Ga$_{4}$V$_{2}$O$_{9}$ in C2/m, No. 12 was studied in r2SCAN+U, where its bulk modulus K equals 180 GPa.
Within DFT-r2SCAN, Rb$_{3}$Ir$_{2}$H$_{9}$ in P6$_{3}$/mmc, No. 194 is found to have an atomic volume of 16.4 Å3/atom.
NdNiSn in Pnma, No. 62 was studied in DFT-r2SCAN, where its atomic volume equals 21.7 Å3/atom. When NdNiSn (Pnma) is measured, the volume is 21.29 Å³/atom (diffraction).
Na$_{2}$S (disodium sulfide) in Pnma, No. 62 was studied in diffusion Monte Carlo on cohesion (with LDA's fixed nodes), where its E$_{coh}$ (DMC) equals 2.96 eV/atom. Experiment gives Na2S (Fm-3m) a cohesive energy of 204.7 kcal/mol (experimental atomization energy per formula unit).
Within DFT-r2SCAN, Y$_{4}$AsS$_{3}$ in I4/mmm, No. 139 is found to have a formation enthalpy of -2.17 eV/atom.
A (112) slab of Sc$_{3}$RuC$_{4}$ in Immm, No. 71 was studied in DFT-r2SCAN, where its surface formation energy equals 1.69 J/m².
Mg$_{2}$Cr$_{3}$TiS$_{8}$ in R$\bar{3}$m, No. 166 was studied in r2SCAN+DMFT at 600 K, paramagnetic, where its largest unscreened (instantaneous) local moment along one axis within DMFT equals 3.27 μB and its largest dynamically screened local magnetic moment along a single axis in the paramagnetic phase (DMFT) equals 3.07 μB.
Within HSE06 fit to orders, MgCrF$_{6}$ in R$\bar{3}$, No. 148 (transition: Curie) is found to have a mean-field T$_{C}$ from exchange constants fitted to HSE06 energies of magnetic configurations of 2 K, a HSE06 Weiss constant from a fit to ordered spin states of 2 K, a magnon bandwidth from HSE06 energy mapping of 1 meV and a spin-wave stiffness D from HSE06 energy mapping of 2 meV Å².